revPBE predicts that a sheet of SnSe2 (-1.2% biaxial strain in its plane) has an electron affinity of 5.1 eV.
rev-vdW-DF2 gives Ti2ZrS6 (No. 164) (using the ZrSn2S6 cell parameters) (remark: doubtful) an average electron effective mass of 0.43 m0.
MACE-MPA-0 (machine-learned potential) predicts that PaYBa2O6 (No. 225) has a formation energy per atom of -3.5 eV atom⁻¹.
GFN1-xTB (tight binding) predicts that SiC (No. 187) has a mean atomic volume of 16 Å3/atom. Measurements on SiC (R3m) find a volume of 10.36 Å³/atom (diffraction).